Simulation summary

formula & space group & case & method & remark & result & experiment \\
\hline
ordered Hf$_{0.5}$Zr$_{0.5}$As$_{0.5}$P$_{0.5}$(11$\bar{2}$0) surface & R3m, #160 & 7.3 Å slab & r2SCAN meta-GGA & - & electron work function 3.94 eV & - \\
Au1 C1 Ti3 & Pm$\bar{3}$m, #221 & Si$_\text{C}$, substituted fraction x = 1/8 & HISS & doubtful & density of electronic states g(E) within roughly 0.4 eV on either side of the Fermi level 0.267 states/eV per atom & - \\
wurtzite InP & - & Cu$_\text{In}$, substituted fraction x = 1/24 & r2SCAN meta-GGA & - & calculated widest gap in the density of states around E$_{F}$ 1.009 eV; calculated E$_{gap}$ (HOMO-LUMO) 0.000 eV & InP (P63mc): band gap = 1.42 eV (nanostructure, 300 K, photoluminescence) \\
Mg1 Na1 O2 Rb1 & C2/c, #15 & - & r²SCAN+D3(BJ) & - & E$_{form}$ -1.98 eV per atom & - \\
Ca5 Ge1 Pd2 & Fmmm, #69 & Ni$_\text{Pd}$, substituted fraction x = 1/8 & r²SCAN+rVV10 & - & substitution energy 1.45 eV & - \\
Au1 Ba1 Sn1(100) surface & Imm2, #44 & 9.9 Å slab & r²SCAN+SOC & - & calculated bandgap energy 0.00 eV & - \\
D03 Fe$_{3}$Al & - & - & PBEsol+DMFT & - & largest long-lived d-shell local moment in the paramagnetic state 2.292 μB; maximum instantaneous local moment of a d shell 2.594 μB & - \\
Ag2 Ba1 In2 Mg1 & P$\bar{3}$m1, #164 & - & DFT-LDA & - & E$_{form}$ -0.33 eV per atom & - \\
Ca1 H4 K1 Rb1 & I4mm, #107 & - & TPSS & doubtful & hole conductivity effective mass (directional harmonic mean) 2.266 m0 & - \\
Ta7Mo & I4/mmm & (100) surface, 11.5 Å film & r²SCAN+rVV10 & - & surface formation energy 2.93 J/m² & - \\
Ca3Mg4 & P63/m & (0001) surface, 13.6 Å film & HSE06 hybrid DFT & doubtful: it includes the strain energy of another functional's geometry & surface formation energy 0.53 J/m² & - \\
Br6 Mn2 Pb1 & - & atomically thin sheet & BEEF-vdW & - & electron affinity 4.57 eV & - \\
La6 Rh1 Sn2 & P$\bar{6}$2m, #189 & - & PET-OMat-S (machine-learned potential) & doubtful: it relaxed to a cell whose proportions differ from the given one's by over 8% & E$_{form}$ -0.60 eV per atom & - \\
Cd1 H1 Rb2 Sb1 & P2$_{1}$/m, #11 & - & PET-OMat-S (machine-learned potential) & - & cell volume per atom 36.3 A^3/atom & - \\
Sb3 Sc2 Y1(100) surface & I4/mmm, #139 & 6.3 Å slab & r²SCAN+SOC & doubtful: it includes the strain energy of another functional's geometry & surface formation energy 1.17 J/m² & - \\
TaFeB & P31m & P substituting for B (6-fold site), 1 in 9 & MACE-MPA-0 (machine-learned potential) & - & substitution energy -0.27 eV & - \\
Al1 Mg1 Rh2 & Fm$\bar{3}$m, #225 & neutral C$_\text{i}$, supercell of 32 atoms & DFT (PBEsol) & - & density of electronic states g(E) within roughly 0.4 eV on either side of the Fermi level 0.275 states/eV per atom & - \\
ordered Sn$_{0.5}$Ge$_{0.5}$Bi$_{2}$Te$_{4}$ & Cm, #8 & - & MACE-MPA-0+D3(BJ) (machine-learned potential) & - & E$_{form}$ -0.23 eV per atom & - \\
ordered In$_{0.4}$Al$_{0.6}$P & C2, #5 & Cd$_\text{In}$, substituted fraction x = 1/6 & MACE-MPA-0 (machine-learned potential) & - & substitution energy 0.25 eV & - \\
Cu2 Mo1 Ni1(110) surface & P4mm, #99 & 7.3 Å slab & r²SCAN+rVV10 & - & calculated bandgap energy 0.00 eV & - \\
Y8As3Te4Se & R-3m & neutral Y vacancy (next to 3 As and 3 Te), 32-atom cell, from the pure elements & DFT-LDA & doubtful: it includes the strain energy of another functional's geometry & energy of formation 2.82 eV & - \\
AA-stacked graphite (C) & - & atomically thin sheet, thickness 1 layer & DFT-LDA & - & electron work function 4.59 eV & C (graphene, P63/mmc): work function = 4.6 eV (monolayer) \\
Ag1 Cd1 Cu1 Se4 Sn1 & C2, #5 & - & r2SCAN meta-GGA & - & cell volume per atom 26.2 A^3/atom & - \\
As1 Mn1 Pd1 Pt4 & P4/mmm, #123 & - & DFT (PBEsol) & - & lattice parameter a 3.925 Å; c-axis lattice parameter 6.991 Å & - \\